compound & symmetry & case & functional & remark & result & experimental value \\
\hline
barium bismuth niobium oxide Ba$_{2}$BiNbO$_{6}$ & R3, no. 146 & neutral antisite niobium on the barium sublattice (site 1 of 2), 30-atom cell & DFT-PBEsol & doubtful: the cells may differ in a second way, such as a distortion that only some of them made, so their differences needn't come from the stated change & calculated widest gap near the Fermi level 0.814 eV & Ba2BiNbO6 (double perovskite, R-3): band gap 2.8 eV (film, 300 K, UV-vis-NIR absorption) \\
Be2Zn3Se5 & R3m & - & HISS & - & calculated widest gap near the Fermi level 3.430 eV; calculated gap between filled and empty levels 3.430 eV & - \\
W$_{2}$Mo$_{2}$STe$_{7}$ & P1, no. 1 & - & DFT-HSE06 & - & calculated widest gap near the Fermi level 0.969 eV; calculated gap between filled and empty levels 0.969 eV & - \\
lithium barium antimonide LiBaSb & P6$_{3}$/mmc, no. 194 & - & DFT-HSE06 & - & calculated widest gap near the Fermi level 1.291 eV; calculated gap between filled and empty levels 1.291 eV & - \\